Ti2Cl3I3 in Pm, +2.25% uniaxial strain along [010]; r2SCAN+rVV10; magnetic moment per atom: 0.01 μB per atom
Pd5AuSn2 in No. 38, at p = 8 GPa; DFT-PBEsol; lattice parameter along the a axis: 4.568 Å; lattice parameter b: 5.643 Å; unit cell dimension c: 9.570 Å; density: 13.01 g/cm^3; mean nearest-neighbour (NN) spacing: 2.749 Å; min. Au–1NN distance: 2.743 Å
InGa3P4 in No. 160, uniaxial strain ε = -1.2% along [1-100]; DFT-PBE; electron effective mass: 0.09 m_e
Ti4AlN3 MAX phase, (0001)-plane biaxial strain: -1.6%; DFT-PBEsol; lattice parameter along the a axis: 2.918 Å; unit cell dimension c: 23.47 Å; density: 4.998 g/cm^3; mean nearest-neighbour (NN) spacing: 2.152 Å; min. Ti–1NN distance: 2.036 Å; d_max from Ti to its first coordination shell: 2.105 Å [measured: unstrained Ti4AlN3 (P63/mmc): density = 4.76 g/cm³; unstrained Ti4AlN3 (hexagonal, P63/mmc): a = 2.988 Å]
GeScSbS4 in No. 119; DFT-PBE; cell volume per atom: 22.2 Å^3/atom
TiPdZn2 in P4/mmm, +1.6% biaxial strain in the (100) plane; MACE-MPA-0 (machine-learned potential); elastic strain energy: 1.208 meV/atom; direction-averaged in-plane stress σ_ip (positive for tension): 0.875 GPa
W2CoPt in Pmm2; DFT-r2SCAN; lattice parameter along the a axis: 2.700 Å; lattice parameter b: 4.371 Å; unit cell dimension c: 4.816 Å; density: 18.16 g/cm^3; mean nearest-neighbour (NN) spacing: 2.684 Å
Zr4TiC2N3 in No. 139; SevenNet-0 (machine-learned potential) (remark: without LO-TO splitting); highest Γ-point phonon frequency: 591 cm^-1
Sc3InO6 in No. 7; SevenNet-0+D3(BJ) (machine-learned potential); cell volume per atom: 11.6 Å^3/atom
antiferrodistortive SrTiO3, (001)-plane biaxial strain: -1%; DFT (LDA) (remark: without LO-TO splitting); highest Γ-point phonon frequency: 868 cm^-1 [measured: unstrained SrTiO3 (cubic perovskite, Pm-3m): highest zone-centre phonon = 544 cm⁻¹ (single crystal, 300 K, infrared ellipsometry)]
MgCd2S2Se in No. 156; SevenNet-0 (machine-learned potential); ΔH_f: -0.86 eV per atom
RuPd2Ni3Si3 in No. 38, (001)-plane biaxial strain: -1.5%; DFT-r2SCAN; density of electronic states g(E) within roughly 0.2 eV on either side of the Fermi level: 0.417 states/eV per atom
SnGe7 in No. 156; GFN1-xTB (tight binding); bulk modulus B_0: 67 GPa
RuSi in Fm-3m; DFT-PBEsol; cell volume per atom: 14.2 Å^3/atom
Li8GeO6 in No. 185; rigid-ion Morse (force field); cell volume per atom: 9.6 Å^3/atom [measured: volume = 9.37 Å³/atom (diffraction)]
Al2NP in P-6m2; PBE+D3(BJ); ΔH_f: 0.04 eV per atom